hexagonal WSiC$_2$(11$\bar{2}$0) surface (P6$_3$mc, No. 186), 7.8 Å thick / r2SCAN / work function: 4.66 eV
orthorhombic ordered TaAs$_{0.5}$P$_{0.5}$(010) surface (Imm2, No. 44), 5.1 Å thick / PBE / density of states within about 0.2 eV of the Fermi level: 0.808 states/eV per atom
monoclinic InGaS$_3$ (Cc, No. 9) / LDA (remark: doubtful) / hole mass (harmonic mean over directions): 0.692 m_e
MnBi2Se2Te2 (R3m), sheet, 2 layers / LDA / largest spin moment on one atom: 4.604 μB
trigonal SrInAl$_2$Sb (P3m1, No. 156) / PBEsol / density of states within about 0.2 eV of the Fermi level: 0.317 states/eV per atom
B1 BaSe / PBEsol / volume: 35.4 Å³ per atom [experiment: volume = 35.94 Å³/atom (diffraction)]
tetragonal ordered Mo$_{0.5}$W$_{0.5}$O$_3$ (P4mm, No. 99) / r2SCAN / highest zone-centre vibration of the computed cell: 1029 cm⁻¹
MnP-type CrP(001) surface (Pnma, No. 62), 11.9 Å thick / PBE (remark: doubtful) / theoretical band gap: 0.00 eV